Simulation summary

Experimentally, InS (Pnnm) has a volume of 23.29 Å³/atom (diffraction). indium(II) sulfide (space group I4/mcm) was studied in DFT (r2SCAN), where its volume equals 26 Å³ per atom.

Within DFT (PBE), TaNbC2 (space group Cm) is found to have a volume of 11 Å³ per atom.

Measurements on unstrained Ag5Zn8 (I-43m) find a volume of 15.62 Å³/atom (diffraction). Ag5Zn8 (space group I-43m) (uniaxial strain ε = -3% along [111]) was studied in CHGNet 0.3.0 (machine-learned potential), where its volume equals 16 Å³ per atom.

Within DFT (PBEsol), Cd2SeTe (space group R-3m) is found to have a volume of 25 Å³ per atom.

SrCaHf2O6 (space group P4mm) was studied in DFT (r2SCAN), where its volume equals 14 Å³ per atom.

Within DFT (PBEsol), VMnAl2B2 (space group Amm2) (+1% (001) biaxial strain) is found to have a volume of 10 Å³ per atom.

Within GFN1-xTB (tight binding), Al3P2As (space group Imm2) (uniaxial strain ε = -1% along [001]) is found to have a volume of 21 Å³ per atom.

K6NbVSe8 (space group R3) was studied in DFT (r2SCAN), where its volume equals 32 Å³ per atom.

Ag3Cu3Sn2 (space group Pmm2) was studied in vdW-DF-C09, where its volume equals 16 Å³ per atom.

Within MACE-MPA-0 (machine-learned potential), SnHfGe2 (space group R3m) is found to have a volume of 29 Å³ per atom.

CdB2CSn (space group Ima2) (at 9 GPa) was studied in DFT (PBEsol), where its volume equals 14 Å³ per atom.

Within PET-MAD-S 1.6 (machine-learned potential), Mg2ZrO4 (space group Imma) is found to have a volume of 12 Å³ per atom.

chalcopyrite BeGeP2 (uniaxial strain ε = +3% along [001]) was studied in SCAN, where its volume equals 18 Å³ per atom.

Within WC, HfRe2 (space group P6_3/mmc) (+1.5% (0001) biaxial strain) is found to have a volume of 17 Å³ per atom.

Within DFT (PBEsol), SiGe (space group Cm) is found to have a volume of 21 Å³ per atom.

In experiments on unstrained Sb (R-3m), the volume is 29.96 Å³/atom (4 K, diffraction). Within DFT (PBE), rhombohedral elemental antimony (+2% (0001) biaxial strain) is found to have a volume of 32 Å³ per atom.

V4Ir7Ge6 (space group Im-3m) was studied in DFT (PBE), where its volume equals 15 Å³ per atom.

BaCaTi2O6 (space group P4/mmm) was studied in DFT (r2SCAN), where its volume equals 12 Å³ per atom.

Measurements on unstrained ScSe (Fm-3m) find a volume of 20.09 Å³/atom (diffraction). Within DFT (PBEsol), rocksalt scandium monoselenide (space group Fm-3m) (uniaxial strain ε = +1.6% along [111]) is found to have a volume of 20 Å³ per atom.

In2Al4N5Sb (space group P3m1) was studied in DFT (LDA), where its volume equals 14 Å³ per atom.

Within DFT (r2SCAN), Cd4Se3Te (space group Cm) is found to have a volume of 30 Å³ per atom.

Within PET-MAD-S 1.6 (machine-learned potential), InGa2AlSb4 (space group Cm) is found to have a volume of 31 Å³ per atom.

Ti6SeS5 (space group P-6m2) (+1.5% (0001) biaxial strain) was studied in PET-OMat-S (machine-learned potential), where its volume equals 15 Å³ per atom.

Within SevenNet-l3i5 (machine-learned potential), SbInNi2O6 (space group R3) (+1% biaxial strain in the (0001) plane) is found to have a volume of 12 Å³ per atom.

In2AlGaP4 (space group P3m1) was studied in PET-OMAD-S (machine-learned potential), where its volume equals 23 Å³ per atom.

Ba3Ti2SnO9 (space group Amm2) was studied in DFT (PBE), where its volume equals 14 Å³ per atom.

SrCaPI (space group Pmm2) (at 3 GPa) was studied in DFT (PBEsol), where its volume equals 37 Å³ per atom.

PbSnSeTe (space group R3m) was studied in DFT (PBE), where its volume equals 32 Å³ per atom.

Ga8SeS7 (space group P3m1) was studied in PBE+D3(BJ), where its volume equals 22 Å³ per atom.

LiPTe2 (space group R3m) was studied in PET-MAD-S 1.6 (machine-learned potential), where its volume equals 30 Å³ per atom.

Experiment gives unstrained TiO2 (P42/mnm) a volume of 10.41 Å³/atom (diffraction). Within DFT (LDA), rutile titania (space group P4_2/mnm) (uniaxial strain ε = +1% along [001]) is found to have a volume of 10 Å³ per atom.

K2ZrWO6 (space group P4/mmm) (at 6 GPa) was studied in DFT (r2SCAN), where its volume equals 13 Å³ per atom.